We ran rigid-ion Morse (force field) on TiSiO4 in Cmmm (+0.75% biaxial strain in the (001) plane) and found that its volume is 9.5 Å³ per atom.
When tungstenite (WS2) in P63/mmc is calculated with LDA, the volume is 17.1 Å³ per atom. Measurements on it find a volume of 17.68 Å³/atom (diffraction).
We ran rev-vdW-DF2 on WMoSTe3 in P3m1 (+2.4% equibiaxial strain in (0001)) and found that its volume is 24.1 Å³ per atom.
When LiSbHf2O6 in I-42m (at p = 4 GPa) is calculated with SevenNet-0 (machine-learned potential), the volume is 12.7 Å³ per atom.
We ran LDA on In2NAs in R3m and found that its volume is 21.1 Å³ per atom.
We ran PBE+D3(BJ) on MoReSe4 in P-6m2 and found that its volume is 19.5 Å³ per atom.
When HfNbC2 in P4/mmm (+4.5% biaxial strain in the (001) plane) is calculated with r2SCAN, the volume is 12.7 Å³ per atom.
When B2 NiAl is calculated with PBE, the volume is 12.1 Å³ per atom. When it is measured, the volume is 11.96 Å³/atom (diffraction).
When HfWO5 in I4mm is calculated with PET-OMAD-S (machine-learned potential), the volume is 19.2 Å³ per atom.
When CuPt-ordered Ga0.5Al0.5As (uniaxial strain ∥ [0001]: +1.5%) is calculated with GFN1-xTB (tight binding), the volume is 23.0 Å³ per atom.
We ran PBE+U on PbSrTi2O6 in Fm-3m and found that its volume is 12.4 Å³ per atom.
When spinel FeCr2S4 in Fd-3m is calculated with MACE-MPA-0 (machine-learned potential), the volume is 17.4 Å³ per atom. Experimentally, it has a volume of 17.85 Å³/atom (diffraction).
We ran r2SCAN on delta′-NbN in P63/mmc (+2% equibiaxial strain in (0001)) and found that its volume is 11.0 Å³ per atom. In experiments on unstrained NbN (P63/mmc), the volume is 10.55 Å³/atom (diffraction).
We ran MACE-MPA-0 (machine-learned potential) on Ni2CuSn in F-43m (at p = 3 GPa) and found that its volume is 13.1 Å³ per atom. Experimentally, Ni2CuSn (Fm-3m) at ambient pressure has a volume of 13.05 Å³/atom (diffraction).
When monoclinic InGaO3 (uniaxial strain ∥ [010]: -1%) is calculated with PBE+D4, the volume is 12.6 Å³ per atom. In the lab, unstrained InGaO3 (P63/mmc) shows a volume of 11.42 Å³/atom (diffraction).
We ran PET-OMat-S (machine-learned potential) on PtNiSi in F-43m (at 5 GPa) and found that its volume is 14.3 Å³ per atom.
We ran PBEsol on InGa5As2N8 in P-42m and found that its volume is 12.8 Å³ per atom.
When Li2TaNbO6 in R3 (at 9 GPa) is calculated with PBEsol, the volume is 10.1 Å³ per atom.
We ran PBE on LiAlS2 in Pmmm and found that its volume is 21.7 Å³ per atom.
When hexagonal MoP (-1% equibiaxial strain in (0001)) is calculated with PBEsol, the volume is 14.0 Å³ per atom. Experiment gives unstrained MoP (P-6m2) a volume of 14.35 Å³/atom (diffraction).
We ran PBE+U on Fe2Nb2O7 in Ima2 and found that its volume is 13.9 Å³ per atom.
When CsCl-type MnHg (+1.5% equibiaxial strain in (111)) is calculated with MACE-MPA-0 (machine-learned potential), the volume is 18.7 Å³ per atom. Experimentally, unstrained MnHg (Pm-3m) has a volume of 18.21 Å³/atom (diffraction).
When Pb4GeSeTe4 in R3m is calculated with MACE-MPA-0 (machine-learned potential), the volume is 32.9 Å³ per atom.
When tetragonal BaFe2As2 in I4/mmm (-1.6% uniaxial strain along [001]) is calculated with PBE, the volume is 20.1 Å³ per atom. Experiment gives unstrained BaFe2As2 (I4/mmm) a volume of 20.43 Å³/atom (293 K, diffraction).